Computed values

compound & space group & system & experiment & method & volume per atom [Å3/atom] \\
\hline
Ge1 Li1 P1 & P3m1 & - & - & PBEsol & 19 \\
Al1 As2 Ga3 P2 & Pmm2 & under 0.5 GPa & - & PET-OMAD-S (machine-learned potential) & 21 \\
LaNiCu2 & R3m & - & - & r2SCAN & 18 \\
Mg1 Rh2 Ta1 & I4/mmm & - & - & vdW-DF-cx & 15 \\
iron monosulfide (FeS) & P6$_{3}$/mmc & - & FeS (P-62c): volume 15.09 Å³/atom (diffraction) & r2SCAN & 12 \\
Cd1 Cu1 Ga1 S3 & Cm & +3% isotropic strain within the (001) plane & - & HSE06 & 22 \\
V2Pd & P4/nmm & at 2 GPa & - & HSE06 & 14 \\
Ge2 Ir1 Sr1 & R$\bar{3}$m & - & - & r2SCAN & 21 \\
As5 Ga4 In2 P1 & Pmm2 & - & - & r2SCAN & 24 \\
Ag2 Hg1 S1 Se3 Si1 & Cm & - & - & PET-MAD-S 1.6 (machine-learned potential) & 25 \\
CaAl2As2 & R-3m & - & - & rSCAN & 23 \\
BaLa2Ir & R3m & - & - & vdW-DF-cx & 36 \\
Br1 H1 O1 Rb2 & P2$_{1}$/m & - & - & PET-MAD-S 1.6+D3(BJ) (machine-learned potential) & 26 \\
La1 Ni3 Rh2 & Cmmm & - & - & PBEsol & 15 \\
silver mercuric iodide (Ag$_{2}$HgI$_{4}$) & P$\bar{4}$2m & - & volume 36.41 Å³/atom (diffraction) & GFN1-xTB (tight binding) & 38 \\
LaAuO2 & R-3m & - & - & PBEsol & 19 \\